Simulation summary

Cd8S6SeTe in Pm
functional: vdW-DF3-opt1
mean atomic volume: 26.6 A^3/atom

NiRh5 in P4/mmm, at 4 GPa
functional: MACE-MPA-0 (machine-learned potential)
mean atomic volume: 13.5 A^3/atom

Cu4RhZn in F-43m
functional: r2SCAN meta-GGA
mean atomic volume: 12.4 A^3/atom

TaCo5 in Cmmm
functional: r2SCAN+rVV10
mean atomic volume: 11.5 A^3/atom

As2CuSr2Zn in P-6m2
functional: DFT (PBEsol)
mean atomic volume: 22.5 A^3/atom

HfS3 in P21/m
functional: optB88-vdW
mean atomic volume: 20.7 A^3/atom

TaNb2N in C2/m
functional: r2SCAN meta-GGA
mean atomic volume: 14.9 A^3/atom

MnO3Pb2 in Immm
functional: DFT (PBEsol)
remark: not the ground state
mean atomic volume: 15.1 A^3/atom

Sr2MnO3 in Immm, -1% uniaxial strain along [010]
functional: SevenNet-0 (machine-learned potential)
mean atomic volume: 15.6 A^3/atom

aluminum orthovanadate (AlVO4) in F-43m, +1% biaxial strain in the (001) plane
functional: BLYP+U
mean atomic volume: 21.9 A^3/atom

B2 YZn in Pm-3m, at 2 GPa
functional: PET-OMAD-S (machine-learned potential)
mean atomic volume: 21.1 A^3/atom
measured: YZn (Pm-3m) at ambient pressure: volume = 22.56 Å³/atom (diffraction)

AgGaO8Se2 in C2/m, -1% biaxial strain in the (001) plane
functional: r2SCAN meta-GGA
mean atomic volume: 13.1 A^3/atom

Ag2Ni3Y in P6/mmm
functional: DFT-LDA
mean atomic volume: 15.0 A^3/atom

MoRu2Si in P4/mmm
functional: r2SCAN meta-GGA
mean atomic volume: 13.4 A^3/atom

GeNa2PbSe3Te in Cm
functional: PET-MAD-S 1.6 (machine-learned potential)
mean atomic volume: 27.0 A^3/atom

Ag2ZnSiS2Se2 in C2
functional: r2SCAN+SOC
mean atomic volume: 22.3 A^3/atom

As2Ba2Ca2O in I4/mmm
functional: DFT (PBEsol)
mean atomic volume: 26.1 A^3/atom

rock salt hafnium mononitride in Fm-3m, +1% biaxial strain in the (111) plane
functional: DFT (PBEsol)
mean atomic volume: 11.5 A^3/atom
measured: unstrained HfN (Fm-3m): volume = 11.53 Å³/atom (diffraction)

tungsten oxide tetrafluoride (WOF4) in I4
functional: vdW-DF-cx
mean atomic volume: 13.2 A^3/atom
measured: WOF4 (C2/m): volume = 14.86 Å³/atom (diffraction)

CdHgSeTe in R3m
functional: DFT (PBEsol)
mean atomic volume: 31.4 A^3/atom

Cd3HgS2Se2 in R3m
functional: PET-OMat-S (machine-learned potential)
mean atomic volume: 28.2 A^3/atom

Ca2Ti2SnSiO10 in C2
functional: r2SCAN+D3(BJ)
mean atomic volume: 12.2 A^3/atom

ordered CdS0.5Te0.5 in Pmn21, at 1 GPa
functional: DFT (PBEsol)
mean atomic volume: 28.5 A^3/atom

AgBr6Fr2Mo in Fm-3m
functional: DFT (PBEsol)
mean atomic volume: 31.3 A^3/atom